DFT results

At3 Fr1 Li2 (Cmcm, #63) by r2SCAN+rVV10 -> distance between the nearest lithium and astatine atoms 2.78 Å, distance between the nearest francium and astatine atoms 4.10 Å
ordered Na0.75Li0.25I (Cmmm, #65) by r2SCAN+rVV10 -> I 5p orbital occupancy per atom 5.7, barycentre of the filled part of the I 5p band referenced to the valence band edge Ev -1.07 eV
Se3 Sn1 Sr1 (Pnma, #62), Sn-119 Moessbauer spectrometry by r2SCAN+rVV10 -> tin isomer shift referenced to SnO2 or CaSnO3 1.52 mm/s, ΔEQ(Sn) 0.39 mm/s, zz component of the Sn electric-field-gradient tensor in its principal axis system -4.37 ×10²¹ V/m², electric field gradient asymmetry η at the tin nucleus 0.64
Ho3 Rh9 Si2 Sn3 (P-62m, #189) by r2SCAN meta-GGA -> zz component of the Sn electric-field-gradient tensor in its principal axis system 4.04 ×10²¹ V/m², electric field gradient asymmetry η at the tin nucleus 0.54, zz component of the Si electric-field-gradient tensor in its principal axis system -2.09 ×10²¹ V/m², electric field gradient asymmetry η at the silicon nucleus 0.00
Cs2RuCl5F (I4mm) by HSE06 hybrid DFT -> computed Eg^dir 2.06 eV
willemite (zinc silicate) by r2SCAN meta-GGA -> avg. Bader charge (Zn) 1.37 e, avg. Bader charge (Si) 3.32 e, avg. Bader charge (O) -1.51 e
Bi2WO6 (bismuth tungstate) (Cmc2_1, #36) by r2SCAN meta-GGA -> r²SCAN bandgap excluding SOC 2.77 eV
B3 Ir1 (P6_3/mmc, #194) by r2SCAN meta-GGA -> imaginary part of the interband dielectric function at 0.5 eV 24, imaginary part of the interband dielectric function at 0.75 eV 13, imaginary part of the interband dielectric function at 1 eV 8.6, imaginary part of the interband dielectric function at 1.25 eV 6.9, imaginary part of the interband dielectric function at 1.5 eV 6.4, imaginary part of the interband dielectric function at 2 eV 6.7
Fe1 Pd5 Zn2 (Pbam, #55) by r2SCAN meta-GGA -> zz component of the Fe electric-field-gradient tensor in its principal axis system 3.72 ×10²¹ V/m², electric field gradient asymmetry η at the iron nucleus 0.58, zz component of the Zn electric-field-gradient tensor in its principal axis system -1.37 ×10²¹ V/m², electric field gradient asymmetry η at the zinc nucleus 0.97, magnitude of e²qQ/h at the Zn site 4.03 MHz, highest-frequency Zn NQR line 1.07 MHz
Br8 Cd2 K1 Mn1 (P-1, #2) by HSE06 hybrid DFT -> computed Eg^dir 0.97 eV
C10H16O10Zn (P-1, #2) by r2SCAN+rVV10 -> mean atomic volume 8.4 Å³/atom [expt.: volume 9.01 Å³/atom (293 K, diffraction)]
ordered Hf0.5Ti0.5Nb2 (P-1, #2) by r2SCAN meta-GGA -> width of the hyperbolic region 0.00 eV, average interband ε₂ between 800 and 2500 nm 57
YMg5Ni2 (Immm) by r2SCAN meta-GGA -> imaginary part of the interband dielectric function at 3 eV 7.6, imaginary part of the interband dielectric function at 5 eV 3.5
Mg5 Pt1 (Cmcm, #63) by r2SCAN meta-GGA -> density of states at the Fermi level 0.38 per eV per atom
Br4 O12 Pb6 Te4 (C2/m, #12) by HSE06 hybrid DFT -> computed VBM–CBM gap 3.60 eV
Cl6 Cu1 Hg1 Rb2 (I4/mmm, #139) by r2SCAN+rVV10 -> mean atomic volume 26.7 Å³/atom